{"formula": "rock-salt SrTe", "sg": "Fm-3m", "case": "+1.2% biaxial strain in the (111) plane", "xc": "PBEsol", "lattice constant a [Å]": 6.635, "density [g/cm³]": 4.896, "mean distance to the nearest neighbour [Å]": 3.317, "shortest distance from Sr to its first shell of neighbours [Å]": 3.317, "longest distance from Sr to its first shell of neighbours [Å]": 3.317, "strain normal to the (111) plane [%]": -1.121, "measured": "unstrained SrTe (cF8, Fm-3m): a = 6.66 Å; unstrained SrTe (rock-salt, Fm-3m): density = 4.83 g/cm³"}
{"formula": "YNiSb", "sg": "F-43m", "xc": "PBEsol", "lattice constant a [Å]": 6.271, "density [g/cm³]": 7.256, "mean distance to the nearest neighbour [Å]": 2.715, "shortest distance from Y to its first shell of neighbours [Å]": 2.715, "longest distance from Y to its first shell of neighbours [Å]": 2.715, "measured": "a = 6.312 Å (diffraction)"}
{"formula": "Be5Co", "sg": "F-43m", "xc": "PBEsol", "lattice constant a [Å]": 5.748, "density [g/cm³]": 3.637, "mean distance to the nearest neighbour [Å]": 2.142, "measured": "a = 5.852 Å (UNi5 type); Be5Co (phase not stated): density = 3.446 g/cm³ (X-ray density)"}
{"formula": "Li2ZrN2", "sg": "P-3m1", "case": "+1.6% biaxial strain in the (0001) plane", "xc": "PBEsol", "lattice constant a [Å]": 3.311, "lattice constant c [Å]": 5.371, "density [g/cm³]": 4.335, "mean distance to the nearest neighbour [Å]": 2.131, "shortest distance from N to its first shell of neighbours [Å]": 2.100, "longest distance from N to its first shell of neighbours [Å]": 2.251, "measured": "unstrained Li2ZrN2 (P-3m1): a = 3.285, c = 5.461 Å (powder diffraction)"}
{"formula": "SrSn", "sg": "Cmcm", "xc": "PBEsol", "lattice constant a [Å]": 5.002, "lattice constant b [Å]": 12.01, "lattice constant c [Å]": 4.487, "density [g/cm³]": 5.087, "mean distance to the nearest neighbour [Å]": 3.179, "measured": "a = 5.033, b = 12, c = 4.493 Å (diffraction, on the paper's own axes), density = 5.02 g/cm³ (CrB type, X-ray diffraction)"}
{"formula": "CdZn2S2Te", "sg": "P3m1", "xc": "PBEsol", "lattice constant a [Å]": 4.073, "lattice constant c [Å]": 9.993, "density [g/cm³]": 5.030, "mean distance to the nearest neighbour [Å]": 2.425}
{"formula": "ordered Si0.5Ge0.5", "sg": "Imm2", "xc": "PBEsol", "lattice constant a [Å]": 3.917, "lattice constant b [Å]": 6.775, "lattice constant c [Å]": 6.781, "density [g/cm³]": 3.717, "mean distance to the nearest neighbour [Å]": 2.378}
{"formula": "4H-Ag", "sg": "P63/mmc", "xc": "PBEsol", "lattice constant a [Å]": 2.869, "lattice constant c [Å]": 9.359, "density [g/cm³]": 10.74, "mean distance to the nearest neighbour [Å]": 2.867, "measured": "a = 2.886, c = 10 Å (diffraction); Ag (Fm-3m): density = 10.5 g/cm³ (pure)"}
{"formula": "B2 TiRu", "case": "pressurized to 6 GPa", "xc": "PBEsol", "lattice constant a [Å]": 3.020, "density [g/cm³]": 8.981, "mean distance to the nearest neighbour [Å]": 2.615, "shortest distance from Ti to its first shell of neighbours [Å]": 2.615, "longest distance from Ti to its first shell of neighbours [Å]": 2.615, "change in volume [%]": -2.398, "measured": "TiRu (CsCl type, Pm-3m) at ambient pressure: a = 3.06 Å"}
{"formula": "rhombohedral Sb", "xc": "PBEsol", "lattice constant a [Å]": 4.324, "lattice constant c [Å]": 11.04, "density [g/cm³]": 6.784, "mean distance to the nearest neighbour [Å]": 2.933, "shortest distance from Sb to its first shell of neighbours [Å]": 2.933, "longest distance from Sb to its first shell of neighbours [Å]": 3.289, "measured": "a = 4.31, c = 11.279 Å (arsenic structure, 299 K, X-ray diffraction), density = 6.69 g/cm³ (300 K)"}
{"formula": "Hf2N2S", "sg": "P-3m1", "case": "at 3 GPa", "xc": "PBEsol", "lattice constant a [Å]": 3.537, "lattice constant c [Å]": 6.301, "density [g/cm³]": 10.14, "mean distance to the nearest neighbour [Å]": 2.223, "shortest distance from S to its first shell of neighbours [Å]": 2.760, "longest distance from S to its first shell of neighbours [Å]": 3.074}
{"formula": "rutile RuO2", "xc": "PBEsol", "lattice constant a [Å]": 4.466, "lattice constant c [Å]": 3.092, "density [g/cm³]": 7.167, "mean distance to the nearest neighbour [Å]": 1.933, "shortest distance from Ru to its first shell of neighbours [Å]": 1.933, "longest distance from Ru to its first shell of neighbours [Å]": 1.972, "measured": "a = 4.51, c = 3.11 Å (tetragonal), density = 6.97 g/cm³ (rutile)"}